DFT results

Crystal & Symmetry & Case & observed & Method & Remark & Result \\
\hline
Ga$_{16}$ZnMg$_{7}$Si$_{8}$As$_{32}$ & I-42m, no. 121 & (102) slab & - & r2SCAN & - & surface energy γ 0.91 J m-2 \\
AgCuAl2Te2Se2(110) & No. 5 & - & - & r2SCAN+rVV10 & - & surface energy γ 0.43 J m-2 \\
Tl$_{3}$Te$_{2}$S$_{4}$ & C2/c, no. 15 & - & - & HSE06 with spin-orbit coupling & - & SOC-induced band gap narrowing (HSE06) 0.00 eV \\
α-Zr & P6$_{3}$/mmc, no. 194 & - & density = 6.506 g/cm³ (hexagonal, 293 K), cohesive energy = 6.31 eV per atom (heat of atomization) & r2SCAN & - & volumetric mass density 6.45 g cm⁻³; energy of cohesion 5.68 eV per atom; N(E$_{F}$) 0.764 per eV per atom \\
Co$_{16}$Si$_{15}$As & Fm-3m, no. 225 & (110) slab & - & r2SCAN & - & surface energy γ 0.98 J m-2 \\
Ca3Bi2Ge3O12 & Ia-3d & - & - & HSE06 & - & calculated minimum vertical gap between the valence and conduction bands 4.06 eV; volumetric mass density 5.74 g cm⁻³; formation energy with respect to competing phases 50 meV/atom \\
Tb$_{3}$NS$_{3}$ & Pnma, no. 62 & - & - & HSE06 & 4f levels left out & calculated minimum vertical gap between the valence and conduction bands 2.26 eV; calculated band gap with SOC 2.23 eV \\
spinel Al$_{2}$ZnS$_{4}$ & - & - & volume = 17.88 Å³/atom (diffraction) & r2SCAN & - & volume 17.9 Å^3/atom \\
Nd3TiSb5 & P63/mcm & (11-20) surface & - & r2SCAN & - & surface energy γ 0.66 J m-2 \\
C$_{4}$H$_{4}$I$_{2}$ & P-1, no. 2 & B$_\text{C}$ center & - & the study of a defect (r2SCAN+rVV10, against HSE06's band edges) & - & E$_{f}$(defect) at E$_{F}$ = (E$_{V}$ + E$_{C}$)/2 for the most favorable chemical potentials 0.04 eV \\
Bi$_{6}$TeO$_{12}$ & R-3, no. 148 & - & - & HSE06 & - & calculated minimum vertical gap between the valence and conduction bands 3.80 eV; calculated band gap with SOC 3.33 eV \\
Ta$_{3}$ScO$_{9}$ & C2/c, no. 15 & - & - & HSE06 & - & calculated minimum vertical gap between the valence and conduction bands 5.40 eV; calculated band gap with SOC 5.35 eV \\
InO & I4/mmm, no. 139 & (101) slab & - & r2SCAN & - & IP 5.29 eV \\
Al$_{6}$Ta$_{10}$B & P-31m, no. 162 & - & - & r2SCAN & - & ΔE$_{f}$ -0.35 eV per atom \\
Cd$_{4}$Te$_{2}$SeS & I-4, no. 82 & - & - & r2SCAN+rVV10 & - & ΔE$_{f}$ -0.63 eV per atom \\
Ca5Ge2N6 & C2/c & (110) surface & - & r2SCAN & - & surface energy γ 1.05 J m-2 \\